Task: estimate the r2SCAN+D4 result for 1T-TiSe2 (space group P-3m1) (remark: without LO-TO splitting).
Answer: highest Γ-point phonon frequency 301 1/cm

Q: What does HSE06 give for ZrS₃ (space group P2₁/m, monoclinic) (remark: without LO-TO splitting)?
A: The highest Γ-point phonon frequency is 558 1/cm.
In the lab, it shows a highest zone-centre phonon of 530 cm⁻¹ (ZrSe3 type, Ag mode, S-S pair stretch, Raman).

Q: What does r2SCAN+D4 give for NaCl-type BaSe (remark: without LO-TO splitting)?
A: The highest Γ-point phonon frequency is 109 1/cm.
In experiments on it, the highest zone-centre phonon is 100 cm⁻¹ (infrared reflection TO mode).

Q: What does LDA give for 312 MAX phase Ti₃GeC₂ (remark: without LO-TO splitting)?
A: The highest Γ-point phonon frequency is 692 1/cm.
In the lab, it shows a highest zone-centre phonon of 664 cm⁻¹ (highest Raman-active mode, A1g, Raman spectroscopy).

Task: estimate the vdW-DF2 result for CdCl₂ (space group R-3m, rhombohedral) (remark: without LO-TO splitting).
Answer: highest Γ-point phonon frequency 209 1/cm

Q: What does PBEsol, harmonic, on the crystal relaxed again in that give for hcp Zn (remark: without LO-TO splitting)?
A: The highest Γ-point phonon frequency is 158 1/cm.
Experiment gives it a highest zone-centre phonon of 4.57 THz (hcp, 80 K, Γ3+ mode).

Q: What does r²SCAN give for chalcopyrite CuFeS₂ (remark: without LO-TO splitting)?
A: The highest Γ-point phonon frequency is 361 1/cm.

Q: What does r2SCAN, harmonic give for Ag₂WO₄ (space group Pnn2, orthorhombic) (remark: without LO-TO splitting)?
A: The highest Γ-point phonon frequency is 890 1/cm.
Experimentally, Ag2WO4 (Fd-3m) has a highest zone-centre phonon of 912 cm⁻¹ (powder, micro-Raman).

Task: estimate the vdW-DF-cx result for rock-salt AgF (space group Fm-3m, cubic) (remark: without LO-TO splitting).
Answer: highest Γ-point phonon frequency 191 1/cm
In experiments on it, the zone-centre TO phonon is 170 cm⁻¹ (NaCl structure).

Q: What does r²SCAN give for kyawthuite (BiSbO4) (space group C2/c) (remark: without LO-TO splitting)?
A: The highest Γ-point phonon frequency is 774 1/cm.
In experiments on it, the highest zone-centre phonon is 783 cm⁻¹ (powder, Raman).

Q: What does vdW-DF3-opt2 give for covellite CuS (remark: without LO-TO splitting)?
A: The highest Γ-point phonon frequency is 431 1/cm.
In experiments on CuS (hexagonal, P63/mmc), the highest zone-centre phonon is 474 cm⁻¹ (film, Raman spectroscopy).

Q: What does PBE+D3 give for rutile MgF2 (space group P42/mnm) (remark: without LO-TO splitting)?
A: The highest Γ-point phonon frequency is 504 1/cm.
In experiments on it, the highest zone-centre phonon is 511.2 cm⁻¹ (rutile, single crystal, 300 K, Raman spectroscopy).

Q: What does BLYP give for zero-dimensional perovskite Cs₄PbBr₆ (remark: without LO-TO splitting)?
A: The highest Γ-point phonon frequency is 110 1/cm.
When Cs4PbBr6 (R-3c) is measured, the highest zone-centre phonon is 126 cm⁻¹ (film, Raman spectroscopy).

Q: What does rev-vdW-DF2 give for chalcopyrite CuGaS2 (space group I-42d) (remark: without LO-TO splitting)?
A: The highest Γ-point phonon frequency is 346 1/cm.
Experiment gives CuGaS2 (I-42d) a highest zone-centre phonon of 372 cm⁻¹ (chalcopyrite, Raman spectroscopy).

Q: What does PBEsol give for ErPO4 (space group I41/amd) (remark: without LO-TO splitting)?
A: The highest Γ-point phonon frequency is 1045 1/cm.
As measured, it has a highest zone-centre phonon of 1060 cm⁻¹ (single crystal, 295 K, polarised Raman scattering).

Task: estimate the AM05 result for wurtzite BeO (remark: without LO-TO splitting).
Answer: highest Γ-point phonon frequency 866 1/cm
When it is measured, the highest zone-centre phonon is 1097 cm⁻¹ (bromellite, Raman).

Q: What does vdW-DF-cx give for cubic BAs (space group F-43m) (remark: without LO-TO splitting)?
A: The highest Γ-point phonon frequency is 685 1/cm.
When it is measured, the highest zone-centre phonon is 698 cm⁻¹ (zinc blende, single crystal, 294 K, Raman spectroscopy).

Task: estimate the r²SCAN result for TbPO₄ (space group I4₁/amd, tetragonal) (remark: without LO-TO splitting).
Answer: highest Γ-point phonon frequency 1055 1/cm
In experiments on TbPO4 (I41/amd), the highest zone-centre phonon is 1049 cm⁻¹ (zircon, single crystal, 298 K, highest Raman-active mode, B1g internal; 11 of 12 expected Raman modes observed, polarized Raman).

Q: What does BEEF-vdW give for Mg₃Al₂Si₃O₁₂ garnet (remark: without LO-TO splitting)?
A: The highest Γ-point phonon frequency is 1023 1/cm.

Q: What does r2SCAN-L give for diamond cubic Si (space group Fd-3m) (remark: without LO-TO splitting)?
A: The highest Γ-point phonon frequency is 515 1/cm.
Experimentally, Si (Fd-3m) has a highest zone-centre phonon of 519.5 cm⁻¹ (diamond, Raman).

Q: What does optB88-vdW give for ZrSnS₃ (space group Pnma, orthorhombic) (remark: without LO-TO splitting)?
A: The highest Γ-point phonon frequency is 325 1/cm.
In experiments on it, the highest zone-centre phonon is 331.5 cm⁻¹ (single crystal, 5 K, Raman).

Q: What does revPBE give for altaite (PbTe) (remark: negative for an imaginary frequency, though too near zero to be told from a real one; without LO-TO splitting)?
A: The highest Γ-point phonon frequency is -9 1/cm.
When it is measured, the highest zone-centre phonon is 31.69 cm⁻¹ (300 K, zone-centre TO phonon).

Task: estimate the revPBE result for URu₂Si₂ (space group I4/mmm, tetragonal) (remark: without LO-TO splitting).
Answer: highest Γ-point phonon frequency 429 1/cm
When it is measured, the highest zone-centre phonon is 429.1 cm⁻¹ (body-centred tetragonal, single crystal, inelastic neutron scattering).

Task: estimate the PBEsol, harmonic, on the crystal relaxed again in that result for orthorhombic perovskite NdGaO₃ (remark: without LO-TO splitting).
Answer: highest Γ-point phonon frequency 668 1/cm